First-principles data

- La2Ba2O5 (space group C2/m): HSE06 average volume per atom 19.5 A^3/atom
- ordered Rb0.5Cs0.5ScSe2 (space group P-6m2): PET-OMAD-S (machine-learned potential) average volume per atom 27.3 A^3/atom
- MoGe (space group P213): HSE06 average volume per atom 15.1 A^3/atom
- NbBiO4 (space group P2/c): PBEsol average volume per atom 13.1 A^3/atom; vs expt.: NbBiO4 (P-1): volume 13.55 Å³/atom (diffraction)
- WN (space group Fm-3m): OFR2 average volume per atom 10.2 A^3/atom; vs expt.: WN (P-6m2): volume 10.23 Å³/atom (diffraction)
- ZnGaInO4 (space group Imma): PBEsol average volume per atom 11.5 A^3/atom
- MoTiSi (space group Fmmm): PBEsol average volume per atom 14.5 A^3/atom
- Nb3In (space group Cmmm): PET-OMat-S (machine-learned potential) average volume per atom 19.3 A^3/atom; vs expt.: Nb3In (Pm-3n): volume 18.64 Å³/atom (diffraction)
- ordered Hf0.75Ti0.25RhAs (space group P-43m): HSE06 average volume per atom 17.8 A^3/atom
- CdMg2O3 (space group P-3m1), at 4 GPa: r2SCAN average volume per atom 10.3 A^3/atom
- Li2MgCdAs2 (space group P-4m2): HSE06 average volume per atom 20.1 A^3/atom
- InAgAu2Pd (space group P3m1): PET-OMat-S (machine-learned potential) average volume per atom 20.2 A^3/atom
- B3N2As (space group I-4m2), at 2.5 GPa: r2SCAN average volume per atom 8.1 A^3/atom
- Al4P3As (space group R3m), -0.5% biaxial strain in the (0001) plane: PET-OMat-S (machine-learned potential) average volume per atom 21.4 A^3/atom
- YKSeTe (space group R3m): PET-MAD-S 1.6 (machine-learned potential) average volume per atom 32.3 A^3/atom
- Ru3WSi2 (space group P4/mmm): HSE06 average volume per atom 12.9 A^3/atom